## AgSn2GeAs4 (I-42m, no. 121), V_Ag[0] defect, 32-site supercell, all Δμ = 0 relative to the elemental phases
r2SCAN results
energy of formation: -0.19 eV

## Fe3Al4 (I4/mmm), (100) surface, 5.9 Å film
HISS results
remark: doubtful: the cells may be in different spin or electronic states, so their differences needn't come from the stated change
electronic density of states near the Fermi level (within about 0.2 eV): 0.245 states/eV per atom
spin polarization near EF: -28.31 %
maximum site-projected spin moment: 3.009 μB

## SnGe2 (I-4m2), Al substituting for Ge (next to 4 Sn), 1 in 20
rev-vdW-DF2 results
remark: doubtful: it includes the strain energy of another functional's geometry
substitution energy: 0.28 eV

## Hf2Pt2Se3Te5 (P1, no. 1), Fe_Pt defect (site 2 of 2), substituted fraction x = 1/4
r2SCAN+rVV10 results
electronic density of states near the Fermi level (within about 0.4 eV): 0.252 states/eV per atom
spin polarization near EF: -10.67 %
net spin magnetic moment per cell: 1.724 μB
maximum site-projected spin moment: 2.145 μB

## Na3N (Pm-3m, no. 221), V_Na[0] defect, in the nitrogen-rich limit, using a cell of 32 atoms
PET-OMat-S (machine-learned potential) results
energy of formation: 1.80 eV

## LiO2Cl (P4_2/ncm, no. 138), free-standing 2D crystal, 1L nanosheet
LDA results
IP: 5.32 eV

## LaCr2Si2C (P4/mmm, no. 123), V_La[0] defect, 24-site supercell, all Δμ = 0 relative to the elemental phases
r2SCAN results
remark: doubtful: the cells may be in different spin or electronic states, so their differences needn't come from the stated change
energy of formation: 3.00 eV

## Nb2Cr3Si (R-3m, no. 166), Cr_Si[0] defect, 24-atom supercell
r2SCAN results
mean outward NN displacement Δr around the defect: -0.016 angstrom
largest displacement magnitude among host-lattice atoms: 0.022 angstrom

## RhCoZnAl(110) surface (F-43m, no. 216), 4.1 Å thick film
PBEsol results
electronic density of states near the Fermi level (within about 0.2 eV): 1.274 states/eV per atom
spin polarization near EF: -63.43 %
maximum site-projected spin moment: 1.125 μB

## ScPt6In (P4/mmm, no. 123), Cd_In defect, substituted fraction x = 1/4
AM05 results
electronic density of states near the Fermi level (within about 0.4 eV): 0.652 states/eV per atom

## α-PbO (P4/nmm), Ag substituting for Pb, 12.5% Ag
RS-DDH results
remark: doubtful
theoretical widest band gap in the vicinity of the Fermi level: 1.596 eV
experimental value: undoped PbO (tetragonal alpha-PbO, P4/nmm): band gap 1.9 eV (optical measurement)

## ordered W1.5Mo0.5Cr(101) surface (P4/mmm, no. 123), 11.6 Å thick film
HSEsol results
electronic density of states near the Fermi level (within about 0.2 eV): 0.556 states/eV per atom